{"formula": "Sr4PbSeI2", "sg": "P2/m", "xc": "DFT-PBEsol", "volume [Å³/atom]": 36.7}
{"formula": "Fe5Ge2", "sg": "Ibam", "case": "-2% biaxial strain in the (001) plane", "xc": "DFT-r2SCAN", "remark": "doubtful: it relaxed to a cell whose proportions differ from the given one's by over 8%", "density of states within about 0.4 eV of the Fermi level [states/eV per atom]": 0.603, "spin polarisation near the Fermi level [%]": -39.03, "largest spin moment on one atom [μB]": 2.796, "energy relative to the unstrained cell [meV/atom]": 8.351, "mean in-plane stress, positive in tension [GPa]": -4.519}
{"formula": "RuNi5", "sg": "Amm2", "xc": "DFT-PBEsol", "density of states within about 0.2 eV of the Fermi level [states/eV per atom]": 1.772, "spin polarisation near the Fermi level [%]": -44.28, "largest spin moment on one atom [μB]": 0.749}
{"formula": "Co2B", "sg": "I4/mcm", "case": "magnetic ordering: ferromagnetic", "measured": "Co2B (I4/mcm): ordered moment 0.764 μB (for Co, saturation magnetization)", "xc": "N12", "density of states within about 0.4 eV of the Fermi level [states/eV per atom]": 1.115, "spin polarisation near the Fermi level [%]": -47.71, "largest spin moment on one atom [μB]": 0.868}